{"formula": "Sc3Co2Zn", "sg": "P4/mmm", "case": "magnetic moments reversed on every other (110) plane", "xc": "GGA-PBEsol", "calculated energy gap [eV]": 0.00}
{"formula": "Ag2ZnSiS4", "sg": "Pc", "case": "+1% uniaxial strain along [001]", "xc": "GLLB-SC", "calculated energy gap [eV]": 3.25, "experiment": "unstrained Ag2ZnSiS4 (Pc): optical gap 3.28 eV (at an unstated temperature, by diffuse reflectance spectroscopy)"}
{"formula": "Ge3TeS3Se2", "sg": "P3m1", "xc": "HSE06+D3(BJ)", "calculated energy gap [eV]": 0.00}
{"formula": "Mg2SnZnO4", "sg": "P2/m", "case": "at 16 GPa", "xc": "SOGGA", "median energy of optical transitions [eV]": 4.470}
{"formula": "CH6BF4N3", "sg": "R3m", "case": "at 2 GPa", "xc": "HSE06+D3", "remark": "without LO-TO splitting", "top zone-centre optical mode [1/cm]": 3683}
{"formula": "α-NbO2", "sg": "I4_1/a", "xc": "CAM-B3LYP", "remark": "without LO-TO splitting", "top zone-centre optical mode [1/cm]": 874}
{"formula": "AuNiSn4", "sg": "I-4m2", "xc": "r²SCAN", "density of states within about 0.2 eV of the Fermi energy [states/eV per atom]": 0.472}
{"formula": "Cr5B3", "sg": "I4/mcm", "case": "under biaxial strain of +0.75% in the (001) plane", "xc": "GGA-PBEsol", "average volume per atom [Å³/atom]": 9.0, "experiment": "unstrained Cr5B3 (I4/mcm): volume 9.18 Å³/atom (diffraction)"}